| Crystal | Space group | Case | expt. | Method | Remark | Result |
|---|---|---|---|---|---|---|
| CoCuC₈N₁₂ | Cmmm | - | - | HSEsol | not the ground state; doubtful: it includes the strain energy of another functional's geometry | energy relative to the composition-weighted average of CuC₄N₆ and CoC₄N₆ in their P42/mnm forms 14.24 meV/atom |
| HfPdNiAl(112̄0) surface | P6̄m2 | 8.3-Å-thick slab | - | LDA | doubtful: it includes the strain energy of another functional's geometry | surface energy per unit area 2.3 J/m2 |
| bismuth selenobromide | P3m1 | - | BiSeBr (Pnma): smallest direct gap = 1.54 eV (film, room-temperature photoluminescence peak) | TPSS | - | calculated Eg^dir 1.520 eV |
| Y₆CSe₃S₂(0 1 0) surface | C2/m | 11.6-Å-thick slab | - | LDA | doubtful: it includes the strain energy of another functional's geometry | surface energy per unit area 1.2 J/m2 |
| ordered SnS₀.₇₅Se₀.₂₅Te | Cm | neutral vacancy on the Se sublattice, cell size N_atoms = 48 | - | PBEsol | - | electronic DOS in a window of about ±0.4 eV centered on the Fermi energy 0.370 states/eV per atom |
| In₃PAs₂ | P3m1 | neutral vacancy on the In sublattice (site 6 of 6), cell size N_atoms = 48 | - | SCAN+rVV10 | doubtful: the moment doesn't fit the electron count, so bands are partly filled on this k-mesh | net spin magnetization integrated over the cell 0.556 μB; maximum atom-resolved spin moment 0.099 μB |
| NiCuGa₄ | Fmmm | - | - | r²SCAN | doubtful: the k-mesh, or the interpolation on it, may be too coarse | cell parameter a 8.327 Å; lattice parameter b 8.396 Å; c-axis lattice parameter 10.02 Å |
| BaInTaO5 | C2/c | neutral In-on-Ta antisite, 32-atom cell | - | DD-RSH-CAM | doubtful | calculated largest gap near EF 3.813 eV |
| CaFAt | P4/nmm | 2D slab, 2 monolayers | - | HSEsol | - | calculated Eg^dir 4.176 eV |
| Rb₂Cu₂ZrS₄(0 1 0) surface | C2/m | 3.8-Å-thick slab | - | r²SCAN | - | ⟨dNN⟩ 2.472 Å; film thickness (nucleus to nucleus) 3.989 Å; shortest nearest-neighbor distance 2.195 Å |
| Zr₂Co₂Al(1 0 0) surface | P4/mbm | 6.9-Å-thick slab | - | r2SCAN+rVV10 | - | surface energy per unit area 2.4 J/m2 |
| lanthanum scandate | P2₁/m | - | - | HSE06 | - | cell parameter a 6.137 Å; lattice parameter b 3.994 Å; c-axis lattice parameter 6.774 Å |
| Sb2STe2 | - | neutral S vacancy (6-fold site) in a sheet, 40-atom cell | - | rSCAN | doubtful: the cells may differ in a second way, such as a distortion that only some of them made, so their differences needn't come from the stated change | CBM depth below vacuum 4.5 eV |
| Ca₂N₂S(0 1 0) surface | C2/c | 3.9-Å-thick slab | - | HSE06 | doubtful: it includes the strain energy of another functional's geometry | surface energy per unit area 0.7 J/m2 |
| zirconium diiodide | - | Cl replacing I (site 1 of 2) in a sheet, 1 out of 24 | - | PBEsol | - | substitutional energy -0.8 eV |
| ordered Mg₀.₂Cd₀.₂Zn₀.₆Te | Cm | - | - | HSE06 | - | formation enthalpy -0.7 eV atom⁻¹ |
| WHf₂S₆ | P3̄1m | - | - | r²SCAN | - | calculated E_gap 0.0 eV |
| thortveitite-type scandium pyrogermanate | - | Li replacing Ge, 1 out of 6 | - | PBEsol | doubtful: the cell isn't fully relaxed | net spin magnetization integrated over the cell 3 μB; maximum atom-resolved spin moment 0.544 μB |
| Mg₂Cd₄S₃Se₃ | P2/m | - | - | HSE03 | - | calculated largest gap near EF 0.671 eV; calculated ε(lowest unoccupied) − ε(highest occupied) 0.671 eV |
| Rb₂NaIrBr₆ | P3̄m1 | - | - | r2SCAN+SOC | - | atomic volume 34 Å³/atom |
| NpS2 | P4/nmm | - | - | HISS | - | calculated E_gap 0.0 eV |
| K₂Sc₂Bi₂Se | I4/mmm | Sb replacing Se, 1 out of 5 | - | r²SCAN | - | cell parameter a 5.150 Å; c-axis lattice parameter 17.94 Å; mean dopant-site bond length (CN = 4) 2.666 Å; relative change in volume per atom 2.080 % |
| zinc-blende aluminum phosphide | - | vanadium replacing Al, 1 out of 27 | - | PBEsol | - | net spin magnetization integrated over the cell 2 μB; maximum atom-resolved spin moment 1.647 μB |
| FrRb₃Te₂ | P4̄m2 | - | - | r²SCAN | - | cell parameter a 6.161 Å; c-axis lattice parameter 8.711 Å |